Formula & Symmetry & Case & Theory & Remark & Volume [Å³ per atom] & observed \\
\hline
Cd$_{x}$Zn$_{1-x}$GeAs$_{2}$ (x = 0.625) & I$\bar{4}$2d, tetragonal & random solid solution & r2SCAN+rVV10 & - & 24 & - \\
tetragonal scandium carbide Sc$_{3}$C$_{4}$ & P4/mnc, tetragonal & - & DFT (r2SCAN) & - & 12 & - \\
trigonal Pr$_{2}$O$_{2}$Se & P$\bar{3}$m1, trigonal & - & DFT (r2SCAN) & - & 20 & volume = 19.57 Å³/atom (diffraction) \\
Zn$_{x}$Sn$_{1-x}$O (x = 0.933) & P6$_{3}$mc, hexagonal & random solid solution & DFT (r2SCAN) & The cell didn't keep the structure that is given, since its atoms moved up to 1.1 Å from their sites, so its values are those of a distorted form; The semilocal gap was 0.29 eV narrower at other k-points than at the end members' valleys, so the gap is too wide by about that & 12 & - \\
monoclinic holmium bismuth iodide HoBiI$_{6}$ & C2, monoclinic & - & r2SCAN+rVV10 & - & 43 & - \\
SrMgO2 & Pnma & - & DFT (r2SCAN) & - & 14 & - \\
Sr$_{x}$Ba$_{1-x}$Bi$_{2}$Ta$_{2}$O$_{9}$ (x = 0.75) & I4/mmm, tetragonal & random solid solution & DFT (r2SCAN) & The cell didn't keep the structure that is given, since the atoms of one kind of site moved 0.44 Å together, so its values are those of a distorted form & 14 & - \\
NiCoGeO4 & Fd-3m & random alloy & r2SCAN+U & - & 10 & - \\
chalcopyrite ZnGeAs2 & I-42d & - & DFT (r2SCAN) & - & 23 & volume = 22.40 Å³/atom (diffraction) \\
Y1.25Gd0.75O3 & Ia-3 & random alloy & DFT (r2SCAN) & - & 15 & - \\
orthorhombic tantalum iridium selenide TaIrSe$_{4}$ & Pmn2$_{1}$, orthorhombic & - & r2SCAN+rVV10 & - & 22 & - \\
(Sr$_{x}$Ca$_{1-x}$)$_{2}$SiO$_{4}$ (x = 0.125) & P2$_{1}$/c, monoclinic & random solid solution & DFT (r2SCAN) & - & 12 & - \\
PdBrCl & P21/c & - & r2SCAN+rVV10 & - & 24 & - \\
Cr0.5Nb1.5GaC & P63/mmc & random alloy & DFT (r2SCAN) & - & 14 & - \\
Fe$_{x}$Al$_{1-x}$F$_{3}$ (x = 0.75) & R$\bar{3}$c, rhombohedral & random solid solution & r2SCAN+U & - & 12 & - \\
Sn$_{x}$W$_{1-x}$S$_{2}$ (x = 0.857) & P$\bar{3}$m1, trigonal & random solid solution & r2SCAN+rVV10 & - & 23 & - \\
hexagonal intermetallic SrCa$_{5}$Cd$_{3}$ & P6$_{3}$/mcm, hexagonal & - & DFT (r2SCAN) & - & 33 & - \\
monoclinic scandium tantalum nitride Sc$_{5}$TaN$_{6}$ & C2/m, monoclinic & - & DFT (r2SCAN) & - & 11 & - \\
monoclinic barium lanthanum niobium oxide Ba$_{2}$LaNbO$_{6}$ & C2/m, monoclinic & - & DFT (r2SCAN) & - & 16 & volume = 15.61 Å³/atom (300 K, diffraction) \\
orthorhombic barium hafnium sulfide Ba$_{3}$Hf$_{2}$S$_{7}$ & Cmmm, orthorhombic & - & r2SCAN+rVV10 & - & 26 & - \\
Mo0.25Sn0.75O2 & P42/mnm & random alloy & r2SCAN+U & - & 12 & - \\
GdTa0.875Nb0.125O4 & C2/c & random alloy & DFT (r2SCAN) & - & 13 & - \\
rhombohedral magnesium cobalt chloride Mg$_{3}$CoCl$_{8}$ & R$\bar{3}$m, rhombohedral & - & r2SCAN+U+rVV10 & - & 22 & - \\
orthorhombic barium vanadium oxide BaV$_{6}$O$_{11}$ & Cmcm, orthorhombic & - & r2SCAN+U & - & 11 & - \\
PdSe2 & C2/c & - & DFT (r2SCAN) & - & 21 & PdSe2 (Pbca): volume = 21.20 Å³/atom (diffraction) \\
Ag2MgSiSe3S & Cm & - & DFT (r2SCAN) & - & 24 & - \\
Zr7O8N4 & P-1 & - & DFT (r2SCAN) & - & 12 & - \\
Ag$_{2}$Zn$_{0.5}$Fe$_{0.5}$SiS$_{4}$ & Pc, monoclinic & random solid solution & DFT (r2SCAN) & - & 21 & - \\
tetragonal gadolinium copper arsenide GdCuAs$_{2}$ & P4/nmm, tetragonal & - & DFT (r2SCAN) & - & 19 & - \\
Ca$_{x}$Sr$_{1-x}$Ni$_{4}$O$_{8}$ (x = 0.6) & R$\bar{3}$m, rhombohedral & random solid solution & r2SCAN+U & - & 12 & - \\
hexagonal silver copper aluminum oxide AgCuAl$_{2}$O$_{4}$ & P$\bar{6}$m2, hexagonal & - & DFT (r2SCAN) & - & 10 & - \\
ZnSe$_{1-x}$S$_{x}$ (x = 0.636) & F$\bar{4}$3m, cubic & random solid solution & DFT (r2SCAN) & - & 21 & - \\